trigonal Na$_{3}$AsP$_{2}$H$_{18}$ (space group P$\bar{3}$m1, trigonal), biaxial ε$_{∥}$ = +1.5%, (10$\bar{1}$0) plane by PET-MAD-S 1.6 (machine-learned potential) → volume 9.3 Å³ per atom
monoclinic GaInSc$_{2}$S$_{6}$ (space group Cm, monoclinic), biaxial ε$_{∥}$ = -2%, (001) plane by PBEsol → lattice constant a 12.81 Å, lattice constant b 3.671 Å, lattice constant c 9.150 Å, density 3.764 g/cm³, mean distance to the nearest neighbour 2.389 Å, shortest distance from In to its first shell of neighbours 2.419 Å
ZrC (space group P-6m2) by r2SCAN → density 6.305 g/cm³, mean distance to the nearest neighbour 2.391 Å, lattice constant a 3.272 Å, lattice constant c 2.932 Å, shortest distance from Zr to another atom 2.391 Å [experiment: ZrC (Fm-3m): density = 6.63 g/cm³ (298 K)]
hexagonal SiC (space group P6$_{3}$/mmc, hexagonal) by r2SCAN (remark: doubtful: it includes the strain energy of another functional's geometry) → formation energy 0.50 eV per atom [experiment: SiC (phase not stated): formation enthalpy = -65.3 kJ/mol (298 K, marked uncertain)]
trigonal ordered Mg$_{0.5}$Zn$_{0.5}$O (space group P3m1, trigonal) by LDA (remark: doubtful: it includes the strain energy of another functional's geometry) → formation energy -2.17 eV per atom
tetragonal CuSnO$_{2}$ (space group P4mm, tetragonal) by PBE+D3(BJ) (remark: doubtful: it relaxed to a cell whose proportions differ from the given one's by over 8%) → density of states within about 0.2 eV of the Fermi level 0.439 states/eV per atom, mean Fermi velocity 3.260 10⁵ m/s, shear modulus (Hill average) 16.31 GPa, Young's modulus (Hill average) 42.85 GPa, elastic constant C11 142.9 GPa, elastic constant C12 86.88 GPa
GaTlTe$_{2}$, 2D form by PBEsol (remark: doubtful) → electron affinity 4.07 eV
monoclinic SnSi$_{2}$O$_{6}$ (space group C2, monoclinic), biaxial ε$_{∥}$ = -1.5%, (001) plane by PBEsol (remark: doubtful) → hole mass (harmonic mean over directions) 3.158 m_e
rhombohedral PbCdRh$_{2}$Li$_{4}$ (space group R3m, rhombohedral) by MACE-MPA-0 (machine-learned potential) (remark: without LO-TO splitting) → highest zone-center phonon frequency 360 cm⁻¹
orthorhombic TiTaSi$_{2}$ (space group Cmmm, orthorhombic) by LDA (remark: doubtful: it includes the strain energy of another functional's geometry) → formation energy -0.43 eV per atom
trigonal ScBiO$_{3}$ (space group P3m1, trigonal) by SevenNet-l3i5 (machine-learned potential) → formation energy -2.20 eV per atom
MgSiO3 (space group R3c), -0.8% uniaxial strain along [1-100] by HSE06@PBE → computed band gap 7.50 eV [experiment: unstrained MgSiO3 (enstatite, Pbca): band gap = 8.8 eV (300 K, normal-incidence specular reflectance)]
zinc-blende AlAs (space group F-43m), +2.25% biaxial strain in the (001) plane, other dimensions held by PBEsol → static dielectric constant 12.1 [experiment: unstrained AlAs (zincblende, F-43m): static permittivity = 10.06]
trigonal Ga$_{2}$Pb$_{2}$Te$_{5}$ (space group P$\bar{3}$m1, trigonal) by rev-vdW-DF2 (remark: doubtful: it relaxed to a cell whose proportions differ from the given one's by over 8%) → volume 29.9 Å³ per atom
cubic BaTiO3 (space group Pm-3m), +1.2% biaxial strain in the (001) plane by PBE → energy relative to the unstrained cell 3.262 meV/atom, mean in-plane stress, positive in tension 3.459 GPa
orthorhombic ZnPbF$_{4}$ (space group Cmc2$_{1}$, orthorhombic) by r2SCAN → formation energy -2.58 eV per atom
gray selenium (Se), biaxial ε$_{∥}$ = -3.6%, (0001) plane by PBE+D3(BJ) (remark: doubtful: the gap is so narrow that the bands may be crossed or inverted) → computed smallest direct gap 0.131 eV [experiment: unstrained Se (P3221): smallest direct gap = 1.95 eV (at an unstated temperature)]
orthorhombic PbCsClI$_{2}$ (space group Pmmm, orthorhombic), P = 4 GPa by HSE06 → computed smallest direct gap 3.112 eV
cubic IrLiCs$_{2}$C$_{6}$N$_{6}$ (space group Fm$\bar{3}$m, cubic), ε$_{biax}$ = +3.6% in the (001) plane, all other strains zero by mBJ (remark: doubtful) → mean electron effective mass 2.22 electron masses
CaCu5-type Cu$_{5}$La (space group P6/mmm, hexagonal) by PW91 → volume 15.8 Å³ per atom
rhombohedral YKS$_{2}$ (space group R$\bar{3}$m, rhombohedral) by PBE → volume 26.2 Å³ per atom [experiment: volume = 25.54 Å³/atom (293 K, diffraction)]
1T-TiSe$_{2}$, biaxial ε$_{∥}$ = +0.75%, (0001) plane by PBE+D3(BJ) → lowest optical phonon at the zone centre (negative if imaginary) 140.3 cm⁻¹
cubic BiLi$_{3}$ by PBEsol → computed band gap 0.37 eV [experiment: band gap = 0.7 eV (thermal gap)]
hexagonal Ga$_{3}$Ti$_{2}$Hf$_{3}$ (space group P6$_{3}$/mcm, hexagonal), biaxial ε$_{∥}$ = -1.6%, (0001) plane by r2SCAN → net magnetic moment 0.21 μB per atom